Simulation summary

At the DFT (PBEsol) level, tetragonal GaIn₃Sb₄ (space group I-42m) (-2% axial strain in the [110] direction) shows an average volume per atom of 33 Å3/atom.

At the r²SCAN+rVV10 level, Ru6Pt6CuNi3 (space group Fmm2) shows a formation energy per atom of 0.1 eV per atom.

According to rVV10, trigonal Mo₂VPt₂Se₁₀ (space group P-3m1) has a crystallographic density D_x of 7.147 g/cm3, an average distance from each atom to its closest neighbor of 2.570 Å, a cell parameter a of 3.599 Å, a c of 29.47 Å and a ⟨d_NN⟩ (Pt site, 6-fold coordination) of 2.530 Å.

According to DFT (PBEsol), cubic NbFePb₂O₆ (space group Fm-3m) (+2.4% axial strain in the [110] direction) (remark: not the ground state) has an average volume per atom of 13 Å3/atom.

According to r²SCAN+D3(BJ), monoclinic C₄N₄O₄Si (space group P2₁/c) has an average volume per atom of 14 Å3/atom.

At the optB86b-vdW level, ZrSnSi4CGe5 (space group R3) (remark: doubtful: it includes the strain energy of another functional's geometry) shows a formation energy per atom of 0.3 eV per atom.

According to DFT (PBEsol), cubic USb (space group Pm-3m) (remark: without LO-TO splitting) has a highest Γ-point phonon frequency of 132 cm-1.

At the HSE06 hybrid DFT level, tetragonal HgCdSe₂ (space group I-42d) shows a formation energy per atom of -0.5 eV per atom.

According to DFT (PBEsol), orthorhombic Ni₂C (space group Pnnm) has an average volume per atom of 9 Å3/atom.

According to MACE-MPA-0 (machine-learned potential), tetragonal InAg₆V (space group P4/mmm) (remark: not the ground state) has a bulk modulus K of 72 GPa.

At the DFT-LDA level, trigonal NbBaP₂O₈ (space group P-3m1) (applied [0001]–[1-100] shear of +3.38%) (remark: doubtful: a missing or small moment may come from starting with too little spin, or none) shows a calculated VBM–CBM gap of 0.0 eV.

At the DFT (PBEsol) level, Ga2SnGeO7 (space group Cm) (on the lattice of In2SnGeO7) shows an electron band mass of 0.18 m_e.

According to r²SCAN+SOC, Mo5WRu4 (space group P4/mmm) has an average volume per atom of 15 Å3/atom.

According to DFT (PBEsol), tetragonal Ga₅RhU (space group P4/mmm) (+0.8% axial strain in the [100] direction) (remark: without LO-TO splitting) has a highest Γ-point phonon frequency of 256 cm-1.

At the r2SCAN meta-GGA level, Mn12Si5 (space group R32) shows a cell parameter a of 6.966 Å, a c of 16.06 Å, a crystallographic density D_x of 5.903 g/cm3 and an average distance from each atom to its closest neighbor of 2.449 Å.

At the BEEF-vdW level, InGa3BP5 (space group R3m) (-2.25% biaxial strain in the (11-20) plane) shows a calculated VBM–CBM gap of 0.1 eV.

At the vdW-DF3-opt2 level, HfScIr2 (space group P42/mmc) (+3.6% uniaxial strain along [100]) (remark: doubtful: the cells may differ in a second way, such as a distortion that only some of them made, so their differences needn't come from the stated change) shows a near-Fermi-level density of states (DOS, window half-width ≈ 0.4 eV) of 0.574 states/eV per atom.

At the PET-OMat-S (machine-learned potential) level, tetragonal In₂NiPtLa (space group P4/nmm) shows a formation energy per atom of -0.6 eV per atom.

At the HSE06 hybrid DFT level, anticotunnite Li₂O (+1.5% [001] uniaxial strain, lateral dimensions fixed) (remark: doubtful: the differences between the cells may be largely numerical noise or rounding) shows an electron band mass of 0.76 m_e.

According to DFT-LDA, tetragonal NiFe₃Co₄ (space group P-4m2) (at a pressure of 12 GPa) (remark: doubtful) has an average volume per atom of 9 Å3/atom.

At the r2SCAN meta-GGA level, orthorhombic AuCs₃Ge₄ (space group Pmmn) ((001) biaxial strain, ε = +1.2%) (remark: doubtful) shows an orientationally averaged effective hole mass (harmonic average) of 0.460 m_e.

At the r2SCAN meta-GGA level, tetragonal Mn₂YbGe₂ (space group I4/mmm) ((001) biaxial strain, ε = -1.6%) (remark: not the ground state; 4f moments left out) shows a spin polarization near the Fermi level of -0.44 %, a largest local spin magnetic moment μ_spin of 3.799 μB, a strain energy of 4.344 meV per atom and a mean biaxial stress (tension positive) of -2.194 GPa. Experimentally, Mn2YbGe2 (I4/mmm) has an ordered moment of 3.03 μB (for Mn, at 10 K, by neutron diffraction, on a powder).

At the r2SCAN meta-GGA level, Ga6AlAs6Sb (space group R3m) shows a formation energy per atom of -0.4 eV per atom.

At the DFT (PBEsol) level, monoclinic Zn₃MgS₃Se (space group Cm) shows a formation energy per atom of -0.9 eV per atom.